We ran DFT-PBEsol on tetragonal Ba$_{2}$SnZrO$_{6}$ (P4/mmm, No. 123) and found that its C33 is 308.3 GPa, its C44 is 88.87 GPa, its Poisson's ratio (Voigt–Reuss–Hill average) is 0.245, its longitudinal sound speed in the polycrystalline material is 6.530 km s⁻¹, its transverse acoustic velocity v$_{T}$ in polycrystalline form is 3.793 km s⁻¹ and its Debye temperature from elastic constants is 515.8 K.
When hexagonal tungsten trioxide (P6/mmm, No. 191) is calculated with DFT-PBEsol, the C33 is 596.5 GPa and the C44 is 60.47 GPa.
When ε-gallium selenide is calculated with DFT (LDA), the C33 is 29.48 GPa and the C44 is 9.18 GPa. In experiments on it, the C33 is 34 GPa (295 K, ultrasound) and the C44 is 9 GPa (295 K, ultrasound).
We ran DFT-r2SCAN on trigonal ordered Cd$_{0.5}$Zn$_{0.5}$Se (P3m1, No. 156) and found that its C33 is 108.3 GPa, its C44 is 17.22 GPa, its Poisson's ratio (Voigt–Reuss–Hill average) is 0.339, its longitudinal sound speed in the polycrystalline material is 3.917 km s⁻¹, its transverse acoustic velocity v$_{T}$ in polycrystalline form is 1.933 km s⁻¹ and its Debye temperature from elastic constants is 219.2 K.
We ran DFT-PBE on tetragonal bismuth oxytelluride (Bi$_{2}$O$_{2}$Te) (I4/mmm, No. 139) and found that its C33 is 93.35 GPa and its C44 is 25.57 GPa.
We ran DFT-r2SCAN on trigonal In$_{2}$AlP$_{2}$As (P3m1, No. 156) and found that its C33 is 139.8 GPa, its C44 is 31.37 GPa, its Poisson's ratio (Voigt–Reuss–Hill average) is 0.280, its empirically estimated Vickers hardness is 5.504 GPa, its longitudinal sound speed in the polycrystalline material is 5.201 km s⁻¹ and its transverse acoustic velocity v$_{T}$ in polycrystalline form is 2.876 km s⁻¹.
When NaBiSSe (R3m) is calculated with DFT-PBE, the C33 is 52.33 GPa, the C44 is 20.14 GPa, the Poisson's ratio (Voigt–Reuss–Hill average) is 0.252, the longitudinal sound speed in the polycrystalline material is 3.493 km s⁻¹, the transverse acoustic velocity v$_{T}$ in polycrystalline form is 2.011 km s⁻¹ and the Debye temperature from elastic constants is 224.4 K.
When ReSSe (P-3m1) is calculated with rev-vdW-DF2, the C33 is 53.27 GPa, the C44 is 12.57 GPa and the Poisson's ratio (Voigt–Reuss–Hill average) is 0.279.
We ran DFT-PBEsol on defect chalcopyrite cadmium indium telluride and found that its C33 is 39.28 GPa, its C44 is 20.27 GPa, its Poisson's ratio (Voigt–Reuss–Hill average) is 0.268, its longitudinal sound speed in the polycrystalline material is 2.775 km s⁻¹, its transverse acoustic velocity v$_{T}$ in polycrystalline form is 1.563 km s⁻¹ and its Debye temperature from elastic constants is 159.0 K.
When hexagonal HfW$_{5}$N$_{6}$ (P-6m2, No. 187) is calculated with DFT-PBEsol, the C33 is 559.9 GPa, the C44 is 102.0 GPa, the Poisson's ratio (Voigt–Reuss–Hill average) is 0.332, the longitudinal sound speed in the polycrystalline material is 5.892 km s⁻¹, the transverse acoustic velocity v$_{T}$ in polycrystalline form is 2.954 km s⁻¹ and the Debye temperature from elastic constants is 453.9 K.
We ran DFT-PBEsol on tetragonal K$_{2}$Ca$_{2}$AsBi (P4mm, No. 99) and found that its C33 is 33.39 GPa, its C44 is 6.44 GPa, its Poisson's ratio (Voigt–Reuss–Hill average) is 0.285, its longitudinal sound speed in the polycrystalline material is 3.158 km s⁻¹, its transverse acoustic velocity v$_{T}$ in polycrystalline form is 1.731 km s⁻¹ and its Debye temperature from elastic constants is 173.9 K.
When Se (P3121) is calculated with PBE+D3(BJ), the C33 is 98.57 GPa, the C44 is 37.19 GPa and the Poisson's ratio (Voigt–Reuss–Hill average) is 0.220. Experimentally, it has a C33 of 83.6 GPa (at room temperature, on a single crystal), a C44 of 14.9 GPa (hexagonal, single crystal, 300 K) and a Poisson's ratio of 0.27.
We ran DFT-PBEsol on trigonal MgZn$_{5}$O$_{6}$ (P3m1, No. 156) and found that its C33 is 202.1 GPa, its C44 is 37.80 GPa, its Poisson's ratio (Voigt–Reuss–Hill average) is 0.366, its longitudinal sound speed in the polycrystalline material is 6.102 km s⁻¹, its transverse acoustic velocity v$_{T}$ in polycrystalline form is 2.807 km s⁻¹ and its Debye temperature from elastic constants is 413.6 K.
We ran rVV10 on ScGe2SbTe5 (P3m1) and found that its C33 is 66.03 GPa, its C44 is 25.90 GPa and its hole conductivity effective mass (directional harmonic mean) is 0.142 m_0.
When rhombohedral Ca$_{2}$SiCO$_{6}$ (R32, No. 155) is calculated with DFT-PBE, the C33 is 77.94 GPa and the C44 is 29.57 GPa.
When trigonal NbWSSe$_{3}$ (P3m1, No. 156) is calculated with GFN1-xTB (tight binding), the C33 is 97.77 GPa and the C44 is 1.82 GPa.
When rhombohedral Pb$_{7}$S$_{4}$Se$_{3}$ (R-3m, No. 166) is calculated with DFT-PBE, the C33 is 76.73 GPa, the C44 is 42.65 GPa, the Poisson's ratio (Voigt–Reuss–Hill average) is 0.252, the longitudinal sound speed in the polycrystalline material is 3.448 km s⁻¹, the transverse acoustic velocity v$_{T}$ in polycrystalline form is 1.986 km s⁻¹ and the Debye temperature from elastic constants is 215.5 K.
We ran DFT-PBEsol on trigonal InAl$_{2}$P$_{3}$ (P3m1, No. 156) and found that its C33 is 152.4 GPa and its C44 is 35.36 GPa.
We ran DFT-PBE on SrCa2F6 (I4/mmm) and found that its C33 is 142.2 GPa, its C44 is 26.32 GPa, its Poisson's ratio (Voigt–Reuss–Hill average) is 0.296, its longitudinal sound speed in the polycrystalline material is 5.816 km s⁻¹, its transverse acoustic velocity v$_{T}$ in polycrystalline form is 3.131 km s⁻¹ and its Debye temperature from elastic constants is 423.2 K.
When tetragonal BaMg$_{4}$Si$_{3}$ (P4/mmm, No. 123) is calculated with DFT-PBE, the C33 is 99.82 GPa, the C44 is 45.62 GPa, the Poisson's ratio (Voigt–Reuss–Hill average) is 0.181, the longitudinal sound speed in the polycrystalline material is 6.103 km s⁻¹, the transverse acoustic velocity v$_{T}$ in polycrystalline form is 3.809 km s⁻¹ and the Debye temperature from elastic constants is 439.5 K.
When Ga2TeSe (R3m) is calculated with PBE+D3(BJ), the C33 is 35.93 GPa, the C44 is 10.35 GPa and the Poisson's ratio (Voigt–Reuss–Hill average) is 0.250.
When PbSi4C5 (R3m) is calculated with DFT-PBE, the C33 is 447.8 GPa and the C44 is 106.2 GPa.
We ran DFT (LDA) on wurtzite gallium nitride (P6$_{3}$mc, No. 186) (keeping the AlN lattice) and found that its C33 is 500.7 GPa, its C44 is 93.39 GPa, its Poisson's ratio (Voigt–Reuss–Hill average) is 0.339, its longitudinal sound speed in the polycrystalline material is 8.064 km s⁻¹, its transverse acoustic velocity v$_{T}$ in polycrystalline form is 3.981 km s⁻¹ and its Debye temperature from elastic constants is 614.6 K. When GaN (P63mc) is measured, the Poisson's ratio is 0.23 (biaxial strain, survey of literature data, x-ray lattice strain). When unstrained GaN (P63mc) is measured, the longitudinal speed of sound is 7.8 km/s (from the single-crystal elastic constants), the transverse speed of sound is 4.44 km/s (from the single-crystal elastic constants) and the Debye temperature is 600 K (298 K). When unstrained GaN (wurtzite, P63mc) is measured, the C33 is 381 GPa (single crystal, GaN substrate) and the C44 is 105 GPa.
We ran PBE+D3(BJ) on In2SeS (P3m1) and found that its C33 is 37.38 GPa and its C44 is 11.56 GPa.
We ran DFT-PBEsol on tetragonal InBAs$_{2}$ (P-4m2, No. 115) and found that its C33 is 155.0 GPa, its C44 is 53.79 GPa, its Poisson's ratio (Voigt–Reuss–Hill average) is 0.278, its empirically estimated Vickers hardness is 6.506 GPa, its longitudinal sound speed in the polycrystalline material is 4.958 km s⁻¹ and its transverse acoustic velocity v$_{T}$ in polycrystalline form is 2.750 km s⁻¹.
We ran DFT-r2SCAN on CdHgZnSe3 (P3m1) and found that its C33 is 96.95 GPa, its C44 is 15.08 GPa, its Poisson's ratio (Voigt–Reuss–Hill average) is 0.354, its longitudinal sound speed in the polycrystalline material is 3.493 km s⁻¹, its transverse acoustic velocity v$_{T}$ in polycrystalline form is 1.660 km s⁻¹ and its Debye temperature from elastic constants is 185.4 K.
When trigonal Cd$_{2}$ZnSe$_{3}$ (P3m1, No. 156) is calculated with DFT-PBEsol, the C33 is 95.97 GPa, the C44 is 15.79 GPa, the Poisson's ratio (Voigt–Reuss–Hill average) is 0.352, the longitudinal sound speed in the polycrystalline material is 3.779 km s⁻¹, the transverse acoustic velocity v$_{T}$ in polycrystalline form is 1.805 km s⁻¹ and the Debye temperature from elastic constants is 203.4 K.
When hexagonal ordered Ta$_{0.8}$Nb$_{0.2}$N (P-6m2, No. 187) is calculated with DFT-r2SCAN, the C33 is 853.1 GPa, the C44 is 245.9 GPa, the Poisson's ratio (Voigt–Reuss–Hill average) is 0.211, the longitudinal sound speed in the polycrystalline material is 7.131 km s⁻¹, the transverse acoustic velocity v$_{T}$ in polycrystalline form is 4.317 km s⁻¹ and the Debye temperature from elastic constants is 642.9 K.
We ran GFN1-xTB (tight binding) on PbGe7 (P3m1) and found that its C33 is 109.3 GPa and its C44 is 21.36 GPa.
We ran DFT-r2SCAN on rhombohedral ordered MgSe$_{0.5}$Te$_{0.5}$ (R3m, No. 160) and found that its C33 is 73.31 GPa, its C44 is 13.19 GPa, its Poisson's ratio (Voigt–Reuss–Hill average) is 0.337, its longitudinal sound speed in the polycrystalline material is 4.215 km s⁻¹, its transverse acoustic velocity v$_{T}$ in polycrystalline form is 2.091 km s⁻¹ and its Debye temperature from elastic constants is 225.2 K.
We ran DFT-PBEsol on Pb2ZrTiO6 (P4/mmm) and found that its C33 is 315.6 GPa and its C44 is 78.35 GPa.
We ran DFT-PBEsol on tetragonal CdSnO$_{2}$ (I4mm, No. 107) and found that its C33 is 166.5 GPa, its C44 is 19.83 GPa and its Poisson's ratio (Voigt–Reuss–Hill average) is 0.384.